DFT results

r2SCAN+rVV10 predicts that a (111̄) slab of YIn₃N₄ (space group Cm) (remark: from the mean of two faces 1.9 eV apart) has an electron affinity (semilocal DFT) of 4.17 eV and an ionization potential (semilocal DFT) of 4.83 eV.
r2SCAN+rVV10 gives a (0001) slab of In₆WO₁₂ (space group R3̄) an electron affinity (semilocal DFT) of 4.62 eV and an ionization potential (semilocal DFT) of 7.37 eV.
r2SCAN+rVV10 predicts that a (010) slab of Cd₄TeS₃ (space group Pmm2) has an electron affinity (semilocal DFT) of 4.62 eV and an ionization potential (semilocal DFT) of 5.53 eV.
r2SCAN+rVV10 predicts that the (111) surface of Tl3Co(NO2)6 (space group Fm-3) (remark: about 1.0 eV more on a face of like energy) has an electron affinity (semilocal DFT) of 3.82 eV and an ionization potential (semilocal DFT) of 5.43 eV.
r2SCAN+rVV10 predicts that a (010) slab of wurtzite-stannite Cu₂CdSiSe₄ has an electron affinity (semilocal DFT) of 4.18 eV and an ionization potential (semilocal DFT) of 5.00 eV.
r2SCAN+rVV10 gives the (110) surface of chalcopyrite AgInSe2 (space group I-42d) an electron affinity (semilocal DFT) of 5.15 eV and an ionization potential (semilocal DFT) of 5.59 eV.
r2SCAN+rVV10 predicts that a (111̄) slab of WSb₂O₆ (space group C2/m) (remark: a learned potential puts a cut that couldn't be used 0.06 J/m² lower; the crystal distorts in a learned potential) has an electron affinity (semilocal DFT) of 4.40 eV and an ionization potential (semilocal DFT) of 6.23 eV.
r2SCAN+rVV10 gives the (102) surface of KTlCO3 (space group C2/c) an electron affinity (semilocal DFT) of 1.18 eV and an ionization potential (semilocal DFT) of 4.83 eV.
r2SCAN+rVV10 gives a (011̄2) slab of ZnSiF₆ (space group R3̄) an electron affinity (semilocal DFT) of 3.68 eV and an ionization potential (semilocal DFT) of 10.51 eV.
r2SCAN+rVV10 predicts that a (010) slab of CdZn₂O₃ (space group Cc) has an electron affinity (semilocal DFT) of 5.30 eV and an ionization potential (semilocal DFT) of 5.81 eV.
r2SCAN+rVV10 predicts that a (110) slab of MgCd₃Te₄ (space group P4̄3m) has an electron affinity (semilocal DFT) of 4.09 eV and an ionization potential (semilocal DFT) of 5.71 eV.
r2SCAN+rVV10 predicts that the (010) surface of Mg2CdTe3 (space group Cc) has an electron affinity (semilocal DFT) of 3.61 eV and an ionization potential (semilocal DFT) of 6.00 eV.
r2SCAN+rVV10 gives the (102) surface of Ag2CdGeTe4 (space group I-4) (remark: a learned potential puts a cut that couldn't be used 0.06 J/m² lower) an electron affinity (semilocal DFT) of 4.84 eV and an ionization potential (semilocal DFT) of 5.20 eV.
r2SCAN+rVV10 gives a (213̄4) slab of In₃GaO₆ (space group R3̄) an electron affinity (semilocal DFT) of 4.51 eV and an ionization potential (semilocal DFT) of 6.55 eV.
r2SCAN+rVV10 gives a (100) slab of tetragonal NdVO₄ (remark: 4f levels left out) an electron affinity (semilocal DFT) of 4.44 eV and an ionization potential (semilocal DFT) of 7.81 eV.
r2SCAN+rVV10 predicts that a (010) slab of orthorhombic BiVO₄ has an electron affinity (semilocal DFT) of 4.88 eV and an ionization potential (semilocal DFT) of 7.60 eV.
r2SCAN+rVV10 predicts that a (101̄) slab of Na₃BiO₄ (space group P2/c) has an electron affinity (semilocal DFT) of 3.93 eV and an ionization potential (semilocal DFT) of 5.60 eV.
r2SCAN+rVV10 gives a (100) slab of Rb₃SbSe₃ (space group P2₁3) (remark: about 0.7 eV more on a face of like energy) an electron affinity (semilocal DFT) of 1.52 eV and an ionization potential (semilocal DFT) of 4.16 eV.
Experimentally, the (100) surface of Ga2O3 (C2/m) has an electron affinity of 4 eV (single crystal, (100) face, photoemission spectroscopy). DFT (r2SCAN) gives a (100) slab of beta-Ga₂O₃ an electron affinity (semilocal DFT) of 4.27 eV and an ionization potential (semilocal DFT) of 7.28 eV.
r2SCAN+rVV10 predicts that the (110) surface of stannite CuZn2InS4 (space group I-42m) has an electron affinity (semilocal DFT) of 4.30 eV and an ionization potential (semilocal DFT) of 5.51 eV.
r2SCAN+rVV10 gives a (0001) slab of Rb₄CdP₂ (space group R3̄m) an electron affinity (semilocal DFT) of 1.43 eV and an ionization potential (semilocal DFT) of 2.36 eV.
DFT (r2SCAN) gives a (100) slab of YAlN₂ (space group Pna2₁) an electron affinity (semilocal DFT) of 0.80 eV and an ionization potential (semilocal DFT) of 3.57 eV.
r2SCAN+rVV10 predicts that the (001) surface of Pb2HgO2I2 (space group C2/m) has an electron affinity (semilocal DFT) of 3.98 eV and an ionization potential (semilocal DFT) of 6.02 eV.
When BaTiO3 (P4mm) is measured, the electron affinity is 3.82 eV. r2SCAN+rVV10 predicts that a (100) slab of orthorhombic perovskite BaTiO₃ (remark: from the mean of two faces 3.6 eV apart; about 1.4 eV more on a face of like energy) has an electron affinity (semilocal DFT) of 2.40 eV and an ionization potential (semilocal DFT) of 4.97 eV.